DFT results

crystal & space group & case & functional & remark & result & measured \\
\hline
Cd4S3Se & I4/mmm & +1% uniaxial strain along [100] & r2SCAN & - & energy relative to the unstrained cell 0.644 meV/atom; uniaxial stress, positive in tension 0.970 GPa & - \\
orthorhombic CaGe$_{4}$Ir$_{4}$Sr & Cmmm & under biaxial strain of +0.5% in the (001) plane & PET-OMat-S (machine-learned potential) & - & volume 19.0 Å³/atom & - \\
monoclinic AgPb$_{2}$S$_{4}$Y & P2/m & - & r2SCAN & - & formation energy -1.08 eV/atom & - \\
cubic LiLuNiSn & F$\bar{4}$3m & - & PBEsol & - & volume 16.2 Å³/atom & - \\
Ga5PAs2Sb2 & Imm2 & - & r2SCAN & without LO-TO splitting & highest zone-center phonon 351 cm-1 & - \\
full-Heusler HfNi$_{2}$Sn & - & - & r2SCAN & - & density of states within about 0.2 eV of the Fermi level 0.494 states/eV per atom; mean Fermi velocity 4.196 10⁵ m/s; Drude plasma energy (mean over directions) 4.142 eV; resistivity times mean free path, ρλ (mean over directions) 13.66 10⁻¹⁶ Ω m² & - \\
tetragonal I$_{4}$InK$_{3}$ & I4/mmm & uniaxially strained by +1% along [100] & r2SCAN & - & volume 44.4 Å³/atom & - \\
K3Ta2AsO9 & P-3m1 & - & r2SCAN & without LO-TO splitting & highest zone-center phonon 904 cm-1 & - \\
tetragonal Al$_{2}$InZn$_{2}$ & I4/mmm & - & r2SCAN & - & resistivity from phonons at 300 K (in the basal plane) 6.093 μΩ cm; resistivity from phonons at 300 K (along c) 18.52 μΩ cm; electron-phonon coupling constant λ 0.487; electrons' mean free path at 300 K 14.07 nm & - \\
tetragonal Ir$_{2}$RhSc & P4/mmm & - & PBEsol+SOC & - & calculated band gap 0.00 eV & - \\
tetragonal HfO$_{4}$Ta$_{2}$ & I4$_{1}$/amd & - & PBEsol & - & lowest optical phonon at the zone centre (negative if imaginary) -216.6 cm⁻¹ & - \\
tetragonal P$_{2}$Pt$_{3}$ & P$\bar{4}$m2 & lattice parameters set to Rh$_{3}$P$_{2}$ values & r2SCAN & - & calculated band gap 0.00 eV & - \\
triclinic As$_{3}$BiSiSnZn$_{2}$ & P1 & - & SevenNet-l3i5 (machine-learned potential) & - & formation energy -0.08 eV/atom & - \\
tetragonal ReV$_{7}$ & I4/mmm & - & PBEsol & - & bulk modulus 222 GPa & - \\
tetragonal Al$_{2}$RuW & I4/mmm & lattice parameters set to WRuNi$_{2}$ values & LDA (VWN) & - & calculated band gap 0.00 eV & - \\
orthorhombic InO$_{3}$Y & Pnma & [001], [010] shear strain component = +0.75% & r2SCAN & - & calculated band gap 3.43 eV & unstrained InO3Y (P63cm): band gap = 3.8 eV (powder, diffuse reflectance edge) \\
orthorhombic O$_{5}$SnW & Amm2 & - & HSE06 & without LO-TO splitting & highest zone-center phonon 942 cm-1 & - \\
cubic Al$_{3}$Mg & Pm$\bar{3}$m & lattice parameters set to MgGa$_{3}$ values & SCAN & doubtful & mean Fermi velocity 13.29 10⁵ m/s & - \\
tetragonal ClIO$_{2}$Y$_{2}$ & P4mm & - & HSE12s & - & calculated band gap 4.55 eV & - \\
orthorhombic Pb$_{3}$S$_{2}$Se$_{2}$Sn & Cmmm & - & HSE06 & - & calculated smallest direct gap 0.203 eV & - \\
trigonal Ge$_{3}$STe$_{5}$ & P3m1 & - & r2SCAN+rVV10 & - & formation energy 0.05 eV/atom & - \\
monoclinic Cu$_{3}$Ga$_{2}$ & C2/m & - & PET-OMAD-S (machine-learned potential) & - & shear modulus (Hill average) 26.61 GPa; Young's modulus (Hill average) 74.09 GPa; Poisson's ratio (Hill average) 0.392; longitudinal speed of sound in a polycrystal 4.166 km/s; transverse speed of sound in a polycrystal 1.755 km/s; elastic Debye temperature 253.3 K & - \\
rhombohedral NaPrSe$_{2}$ & R$\bar{3}$m & - & PBEsol+SOC & - & density of states within about 0.2 eV of the Fermi level 1.738 states/eV per atom; largest spin moment on one atom 1.883 μB; largest orbital moment on one atom, in size 1.801 μB & - \\
rhombohedral HfMgO$_{6}$ScY & R3 & - & r2SCAN & - & volume 12.1 Å³/atom & - \\